Crystal; Space group; Case; Theory; Remark; Result; experiment
rhombohedral LiBiBr₆; No. 148; -; WC; -; formation energy -0.71 eV/atom; -
monoclinic HfZrCN; No. 10; -1.5% uniaxial strain parallel to [001]; GGA-PBEsol; -; volume 12.0 Å³/atom; -
trigonal PbGeSi; No. 156; -; GGA-PBEsol; -; formation energy 0.32 eV/atom; -
PtS2; P-3m1; +1.6% biaxial strain in the (0001) plane, other dimensions held; r2SCAN+D3(BJ)-ATM; doubtful: it relaxed to a cell whose proportions differ from the given one's by over 8%; lowest optical phonon at the zone centre (negative if imaginary) 297.8 cm⁻¹; -
orthorhombic LiMoPO₅; No. 62; -; SevenNet-0 (machine-learned potential); -; volume 11.7 Å³/atom; -
monoclinic InGaSb₂; No. 8; -; MACE-MPA-0 (machine-learned potential); -; elastic Debye temperature 208.4 K; -
tetragonal MgZrO₃; No. 99; -; HSE; -; calculated smallest direct gap 4.237 eV; -
cubic Mo₆PtAl; No. 200; -; GGA-PBEsol; without LO-TO splitting; highest zone-center phonon 338 cm-1; -
monoclinic Ta₃NbN₄O₄; No. 8; biaxial ε∥ = -2%, (100) plane; SevenNet-l3i5 (machine-learned potential); -; volume 13.6 Å³/atom; -
orthorhombic Mg₃PAs; No. 25; -; GGA-PBEsol; -; lowest optical phonon at the zone centre (negative if imaginary) 105.3 cm⁻¹; -
monoclinic TiMo₃N₄; No. 10; -; r²SCAN; -; "lattice constant a 4.935 Å; lattice constant b 2.857 Å; lattice constant c 5.621 Å; density 8.207 g/cm³; mean distance to the nearest neighbour 2.150 Å; β of the conventional cell 90.15 °"; -
GeBi2Te4; -; sheet, +3% biaxial strain in its plane; PET-OMat-S (machine-learned potential); -; "energy relative to the unstrained cell 10.82 meV/atom; mean in-plane stress, positive in tension 2.290 N/m"; -
AuCl; -; sheet, +0.5% biaxial strain in its plane; GGA-PBE; -; calculated band gap 2.26 eV; -
rhombohedral InGaO₃; No. 161; biaxial ε∥ = +3%, (112̄0) plane; PW91; -; calculated band gap 0.99 eV; unstrained InGaO3 (β-Ga2O3 type, C2/m): band gap 3.3 eV (approximate)
orthorhombic Pb₂BiTaO₆; No. 38; biaxial ε∥ = -0.5%, (001) plane; GGA-PBEsol; -; "longest distance from Ta to its first shell of neighbours 1.911 Å; strain normal to the (001) plane 0.895 %"; -
monoclinic BiSbSeTe₂; No. 6; shear strain of +3% between the [010] and [100] directions; HSE06@PBE; doubtful: the gap is so narrow that the bands may be crossed or inverted; calculated band gap 0.09 eV; -
K2PbCuCl6; Fm-3m; at 1.5 GPa; PBE+D3(BJ); doubtful; density of states within about 0.2 eV of the Fermi level 0.161 states/eV per atom; -
rhombohedral HfTa₄C₅; No. 166; -; GGA-PBEsol; without LO-TO splitting; highest zone-center phonon 687 cm-1; -
trigonal PdPtPI; No. 156; same cell size and shape as PdPtAsI; GGA-PBE; doubtful; mean Fermi velocity 3.448 10⁵ m/s; -
rhombohedral CdZnTe₂; No. 160; -; PBE+D3; -; hole mass (harmonic mean over directions) 0.152 m_e; -
Sr3Ge2As4; P21/c; -2% biaxial strain in the (001) plane; PET-MAD-S 1.6 (machine-learned potential); -; volume 26.9 Å³/atom; unstrained Sr3Ge2As4 (P21/c): volume 27.21 Å³/atom (diffraction)
monoclinic RuO₄; No. 15; uniaxial strain ∥ [001]: +1.6%, transverse dimensions constant; r2SCAN+D3(BJ); doubtful; hole mass (harmonic mean over directions) 4.556 m_e; -
bcc In; -; -; GGA-PBEsol; -; volume 25.7 Å³/atom; In (I4/mmm): volume 25.49 Å³/atom (diffraction)
monoclinic CrTaTe₄; No. 10; AFM, alternating (001) planes; vdW-DF-cx; -; "density of states within about 0.4 eV of the Fermi level 0.451 states/eV per atom; largest spin moment on one atom 2.704 μB"; -